Computed values

Task: estimate the MACE-MPA-0 (machine-learned potential) result for the Ti-Ta-Nb-Mo compound TiTaNbMo₆ in P312, No. 149.
Answer: V/N 16.3 Å³ per atom

Q: What does PBEsol+SOC give for vanadium manganese silicide (VMn₂Si) in P4/mmm, No. 123?
A: The magnetic moment is 0.20 μB/atom.

Task: estimate the PBEsol result for TaW2Ti4Nb2 in C2/m.
Answer: Debye characteristic temperature from elastic data 307.2 K

Q: What does r2SCAN give for the Ti-Cu-Ga compound Ti₅Cu₃Ga₂ in P3m1, No. 156?
A: The theoretical density is 6.197 g/cm^3, the average nearest-neighbor distance is 2.672 Å, the lattice parameter a is 2.854 Å, the unit cell dimension c is 21.63 Å and the ⟨d⟩ from the Ga site to its 12 NNs is 2.772 Å.

Measurements on NbI5 (P-1) find a = 7.591, b = 10.322, c = 6.977 Å (X-ray diffraction, on the paper's own axes). Measurements on NbI5 (monoclinic, P21/c) at ambient pressure find a density of 5.11 g/cm³.
Task: estimate the r2SCAN+D3(BJ) result for niobium iodide (NbI₅) in P1̄, No. 2 (P = 6 GPa).
Answer: lattice parameter a 6.548 Å, lattice parameter b 7.128 Å, unit cell dimension c 9.696 Å, theoretical density 6.427 g/cm^3, average nearest-neighbor distance 2.675 Å and shortest bond length from Nb to its first coordination sphere 2.613 Å

Task: estimate the r2SCAN result for Sr2TaNO3 in Immm (at 4 GPa) (remark: doubtful).
Answer: hole effective mass (harmonic mean over directions) 0.355 m_0

Q: What does PBEsol give for Ge₂Hg₂S₃Te in Cm, No. 8?
A: The enthalpy of formation is -0.18 eV atom⁻¹.

Task: estimate the PET-OMat-S (machine-learned potential) result for Ag2HgSiSe3Te in Cm (+0.75% biaxial strain in the (010) plane).
Answer: strain energy Es 0.701 meV per atom and average of the two in-plane principal stresses (tension taken as positive) 0.527 GPa

Task: estimate the optPBE-vdW result for MoPd4Ag in Pmmm (+2.4% biaxial strain in the (010) plane).
Answer: V/N 16.1 Å³ per atom

Q: What does LDA give for cobalt germanide (CoGe) in F4̄3m, No. 216?
A: The average DOS within approximately ±0.2 eV of the Fermi level is 0.651 states/eV per atom and the mean magnitude of the group velocity on the Fermi surface is 4.869 10⁵ m/s.

Task: estimate the r2SCAN result for molybdenum indium gallium oxide (Mo₂InGaO₈) in Imm2, No. 44 (P = 5 GPa).
Answer: maximum distance from Mo to its first-shell neighbors 2.037 Å and volumetric strain -2.188 %

Q: What does vdW-DF2 give for zirconium boride (Zr₂B₃) in Cmcm, No. 63 (uniaxial strain ε = +2% along [001])?
A: The average DOS within approximately ±0.2 eV of the Fermi level is 0.385 states/eV per atom.

Q: What does HSE06 give for BaAg₂PbSSe₃ in Cm, No. 8 (lattice fixed to that of BaAg₂GeSSe₃)?
A: The calculated energy gap is 0.00 eV.

Q: What does PBEsol give for the Sr-Rh-Ag compound Sr₄RhAg₃ in R3̄m, No. 166 (lattice fixed to that of Ca₄RhAg₃)?
A: The average DOS within approximately ±0.2 eV of the Fermi level is 0.492 states/eV per atom, the Hill shear modulus is 24.42 GPa, the Hill Young's modulus EH is 66.01 GPa, the elastic constant C11 is 112.6 GPa, the elastic constant C12 is 60.22 GPa and the elastic constant C13 is 49.90 GPa.

Q: What does r2SCAN give for ThSi2-type BaGe₂?
A: The average DOS within approximately ±0.2 eV of the Fermi level is 0.368 states/eV per atom, the Hill shear modulus is 22.66 GPa, the Hill Young's modulus EH is 58.10 GPa, the elastic constant C11 is 68.97 GPa, the elastic constant C12 is 34.04 GPa and the elastic constant C13 is 24.02 GPa.

Q: What does PBEsol give for yttrium rhodium gallium germanide (YRh₂GaGe) in P4/nmm, No. 129 (remark: without LO-TO splitting)?
A: The highest phonon wavenumber at q = 0 (without LO–TO splitting) is 286 cm⁻¹.